Formula, Space group, System, Theory, Remark, Mean atomic volume [Å³/atom], observed
Ag₆AlCo, "P4/mmm, No. 123", -, GGA-PBEsol, -, 15.7, -
AlBa₂PSn, "P2₁/m, No. 11", -, DFT-LDA, -, 32.6, -
F₇InKTl, "Imma, No. 74", "0% unlike-species pairs, Imm2 ordering", SevenNet-l3i5 (machine-learned potential), -, 16.5, -
SSe₂Te₂Zn₅, "P1, No. 1", "50% unlike-species pairs, P1 ordering", r²SCAN, -, 24.2, -
InNi₂U, "Fm3̄m, No. 225", under biaxial strain of +1.2% in the (001) plane, r2SCAN+rVV10, -, 16.6, -
CPbY₃, "Pm3̄m, No. 221", under biaxial strain of +1.6% in the (110) plane, r²SCAN, -, 24.2, -
Al₅Mn₂TaTi, "Cm, No. 8", -, GGA-PBEsol, -, 14.3, -
Br₆MnRu, "C2/m, No. 12", -, rev-vdW-DF2, -, 26.2, -
C₃H₆N₆O₅, "P2₁/c, No. 14", under 3 GPa, rVV10, -, 8.6, "C3H6N6O5 (P21/c) at ambient pressure: volume = 9.64 Å³/atom (173 K, diffraction)"
MgPd2Zn, Fm-3m, -, HSE, -, 14.9, -
BaGa₅Sc₄, "P4/mmm, No. 123", -, r²SCAN, -, 21.0, -
SnZrMoS6, P3m1, -, rVV10, -, 21.6, -
hexagonal La2O2S, P-3m1, -2% uniaxial strain along [1-100], DFT-LDA, -, 18.9, unstrained La2O2S (P-3m1): volume = 19.70 Å³/atom (diffraction)
Al₅As₅InP, "Pmm2, No. 25", -, r²SCAN, -, 23.3, -
Ni₅Pt₄, "I4/mmm, No. 139", under biaxial strain of -0.8% in the (001) plane, SevenNet-l3i5 (machine-learned potential), -, 13.0, -
AsIn₃N₂, "I4/mmm, No. 139", -, PET-OMat-S (machine-learned potential), -, 17.0, -
Mg3S2Se, R3m, -, HSE, -, 23.9, -
CrNi₃Pt₄, "I4/mmm, No. 139", -2.4% [001] uniaxial strain, r²SCAN, doubtful, 13.3, -
Si2H8N2, P21/c, at 2 GPa, HSE06+D3, -, 9.2, -
Cd₃Cr, "Pm3̄m, No. 221", -, r²SCAN, not the ground state, 19.9, -
Fe₄TaV, "F4̄3m, No. 216", -, r²SCAN, -, 13.0, -
Ga₇Ti, "Fm3̄m, No. 225", under biaxial strain of +1% in the (001) plane, HSEsol, -, 16.4, -
RhCo3, P-6m2, -0.5% uniaxial strain along [0001], CHGNet 0.3.0 (machine-learned potential), -, 11.9, -
HgLi₂SSe₃Si, "Cm, No. 8", -, HSE, -, 23.0, -